First-principles data

formula & space group & case & method & calculated energy band gap [eV] & expt. \\
\hline
W2GaC & R3m & - & HSE & 0.00 & - \\
SrAg2Sn3 & P6/mmm & at the lattice parameters of SrAg2Al3 & WC & 0.00 & - \\
Sr2Cu3O5 & Cmmm & - & vdW-DF2 & 0.00 & - \\
MgAg2SiTe4 & I-42m & uniaxial strain ∥ [110]: -1.5% & HSE & 1.40 & - \\
ZnS & P3m1 & under 4 GPa pressure & HSE & 3.51 & ZnS (zinc blende, F-43m) at ambient pressure: band gap = 3.68 eV (direct, bulk) \\
CdSnO2 & Imma & - & evGW0@r2SCAN & 1.36 & - \\
InGa5AsBi5 & P3m1 & on the lattice of InGa5AsSb5 & HSE & 0.00 & - \\
Fe2AlB2 MAB phase & - & [100], [001] shear strain component = +5.4% & r²SCAN & 0.00 & unstrained Fe2AlB2 (Cmmm): band gap = 0 eV (metallic, no gap) \\
TiV3SSe7 & Pm & - & r2SCAN+D3(BJ) & 0.00 & - \\
C20H20F6O4PS12 & P-1 & at 1 GPa & r²SCAN & 0.00 & - \\
Sr3RuFe2O9 & P-3m1 & -1% biaxial strain parallel to (11-20) & HSE & 0.00 & - \\
CoRuNi16 & C2/m & at the lattice parameters of CoRuCu16 & HSE12s & 0.00 & - \\